First-principles data

| Formula | Symmetry | Case | Functional | Result | expt. |
|---|---|---|---|---|---|
| La3BiS6 | Pmn21 | - | r2SCAN+rVV10 | magnetic moment 0.00 Bohr magnetons per atom | - |
| FeO(OH) | P213 | - | DFT (r2SCAN) | maximum local moment m_max 3.80 μB; magnetization 0.00 T; min(E_non-FM) − EFM -239 meV per magnetic atom | FeO(OH) (Pnma): ordered moment 3.64 μB (for Fe, 64.8 K, neutron powder diffraction); FeO(OH) (goethite, Pnma): saturation magnetisation 0.0025 T (weak moment from uncompensated spins at vacancies) |
| Li4GeSe4 | P-43m | - | HSEsol | calculated Eg^dir 1.36 eV; mass density 3.73 g/cc; energy relative to competing phases 166 meV/atom | - |
| Ti2OsPt | I4/mmm | - | DFT (PBE) | E_f -0.69 eV/atom | - |
| CaFeO(PO4) | P21/c | - | DFT (r2SCAN) | maximum local moment m_max 3.64 μB; magnetization 0.00 T; min(E_non-FM) − EFM -222 meV per magnetic atom | - |
| ScSiSe3 | P-31m | - | r2SCAN+rVV10 | E_f -1.21 eV/atom | - |
| ScMn6AlGe5 | P-6m2 | - | DFT (r2SCAN) | E_f -0.29 eV/atom | - |
| Yb2PdGe6 | Amm2 | - | PBEsol with Hubbard-I f levels | calculated energy gap within Hubbard-I (either gapless or with a 4f level as a gap edge) 0.0 eV | - |
| DyNi4B4 | R-3m | - | DFT (PBE) | volume 10.0 Å³/atom | - |
| NaBe2F5 | Cc | - | DFT (r2SCAN) | E_f -3.36 eV/atom | - |
| LaAg2BS4 | I-42m | - | DFT (r2SCAN) | magnetic moment 0.00 Bohr magnetons per atom | - |
| Mg4CdS5 | C2/m | - | hybrid DFT (HSE06) | calculated band gap 3.01 eV | - |
| Mn2O3 | C2/c | - | r2SCAN+U | maximum local moment m_max 3.35 μB; min(E_non-FM) − EFM -30.1 meV per magnetic atom | Mn2O3 (Pbca): ordered moment 3.5 μB (for Mn, 2 K, neutron powder diffraction) |
| KNi2AlO6 | P-31m | - | r2SCAN+rVV10 | magnetic moment 0.00 Bohr magnetons per atom | - |
| MgF2 | Pnma | no spin | r2SCAN+U | mass density 2.97 g/cc | MgF2 (P42/mnm): density 3.18 g/cm³ (Irtran-1) |
| SrW2P2 | I4/mmm | - | DFT (r2SCAN) | volume 19.8 Å³/atom | - |
| CoF3 | Ibam | - | r2SCAN+U fit to orders | magnon band width W_mag (fit to spin configurations) 95 meV; paramagnetic Curie temperature θp by total-energy mapping of magnetic orders -812 K; magnon velocity vm by energy-mapping analysis 31.8 km/s; mean-field Néel temperature T_N from energy mapping 728 K | - |
| ordered Na0.25Li0.75Cl | I-42m | - | HSEsol | volume 22.0 Å³/atom | - |
| CaNiSb | P4/nmm | - | r2SCAN+rVV10 | E_f -0.70 eV/atom | - |
| AgNbO3 | I4cm | - | DFT (r2SCAN) | E_f -2.07 eV/atom | - |
| Li2HfN2 | P-3m1 | - | hybrid DFT (HSE06) | calculated band gap 2.94 eV | - |
| La2H3Se | P-3m1 | - | DFT (r2SCAN) | shear modulus of elasticity 24 GPa; modulus of elasticity in tension 64 GPa | - |
| spinel CuV2S4 | - | - | DFT (r2SCAN) | mass density 4.07 g/cc; energy relative to competing phases 20 meV/atom; E_coh 4.58 eV/atom; density of states at the Fermi level 0.53 per eV per atom | density 4.12 g/cm³ (spinel, X-ray density) |
| TlF | I4/m | - | r2SCAN+rVV10 | calculated band gap 3.14 eV | - |
| CeCuNTe | P4/nmm | - | hybrid DFT (HSE06) | calculated Eg^dir 0.83 eV | - |
| BF3 | P63/m | - | CCSD(T) on pairs of molecules (with Hartree-Fock, MP2 and D4 for the rest) | CCSD(T) lattice energy 23.0 kJ/mol | - |
| RbMgCl3 | P63/mmc | - | hybrid DFT (HSE06) | calculated band gap 6.45 eV | - |
| M'-type YTaO4 | - | - | DD-r2SCANH with spin-orbit coupling | DD-r²SCANH Eg(min. direct) − Eg(fundamental) 0.42 eV | - |
| Na2MnF4 | P1 | transition: Curie | r2SCAN fit to orders | mean-field TC from exchange constants fitted to the energies of magnetic configurations 91 K; paramagnetic Curie temperature θp by total-energy mapping of magnetic orders -85 K; magnon band width W_mag (fit to spin configurations) 13 meV | - |
| LaCu2Zn3 | P6/mmm | - | DFT (r2SCAN) | magnetic moment 0.00 Bohr magnetons per atom | - |
| CoCrO4 | I-4 | - | DFT (PBE) | E_f -1.47 eV/atom | - |
| RbCuCl3 | Pbcn | - | r2SCAN+rVV10 | mass density 3.44 g/cc; energy relative to competing phases 16 meV/atom; E_coh 3.22 eV/atom | - |